SevenNet-l3i5 (machine-learned potential) predicts that SrAl2NbO6 in I-42m has a V/N of 10 Å^3/atom.
PBE predicts that CuInSe2 in P-4m2 (at 2 GPa) has a V/N of 25 Å^3/atom. In experiments on CuInSe2 (I-42d) at ambient pressure, the volume is 24.30 Å³/atom (293 K, diffraction).
rigid-ion Morse (force field) gives tetragonal BaTiO3 in P4mm (at 4 GPa) (remark: doubtful) a V/N of 13 Å^3/atom. As measured, BaTiO3 (P4mm) at ambient pressure has a volume of 12.86 Å³/atom (diffraction).
MACE-MPA-0 (machine-learned potential) gives V₄Zn₅ in I4/mmm, tetragonal (under biaxial strain of +1.6% in the (001) plane) a V/N of 14 Å^3/atom. Experiment gives unstrained V4Zn5 (I4/mmm) a volume of 14.22 Å³/atom (diffraction).
GFN1-xTB (tight binding) gives zinc-blende GaP in F-43m a V/N of 23 Å^3/atom. Measurements on it find a volume of 20.24 Å³/atom (diffraction).
PBEsol predicts that CuAl in Pm-3m, cubic has a V/N of 13 Å^3/atom. Experiment gives CuAl (C2/m) a volume of 14.03 Å³/atom (diffraction).
LDA gives Au₃Cu₃Bi₂ in Amm2, orthorhombic a V/N of 18 Å^3/atom.
PBE+D3(BJ) predicts that Bi₃InS₃Se₃ in R3m, rhombohedral has a V/N of 26 Å^3/atom.
PBE predicts that TbSmFe in P2₁/c, monoclinic has a V/N of 24 Å^3/atom.
PBE+D3(BJ) gives WMoS₄ in P-6m2, hexagonal (under biaxial strain of +3% in the (0001) plane) a V/N of 18 Å^3/atom.
CHGNet 0.3.0 (machine-learned potential) predicts that MnZnOTe in P3m1, trigonal (under biaxial strain of -2% in the (0001) plane) (remark: doubtful: it relaxed to a cell whose proportions differ from the given one's by over 8%) has a V/N of 20 Å^3/atom.
PBEsol predicts that chalcopyrite AgGaSe₂ has a V/N of 24 Å^3/atom. Measurements on it find a volume of 24.42 Å³/atom (diffraction).
PET-OMat-S (machine-learned potential) predicts that TiCr₂Ge₆ in C222, orthorhombic (under biaxial strain of -4.5% in the (001) plane) has a V/N of 14 Å^3/atom.
PBEsol predicts that SrCaTiMnO6 in Pmmm (-1.5% biaxial strain in the (001) plane) has a V/N of 11 Å^3/atom.
MACE-MPA-0 (machine-learned potential) predicts that SrReO₃ in P6₃mc, hexagonal (remark: doubtful: it relaxed to a cell whose proportions differ from the given one's by over 8%) has a V/N of 14 Å^3/atom.
PBE+D3(BJ) gives TiMoSe4 in Pmma (at 3 GPa) a V/N of 19 Å^3/atom.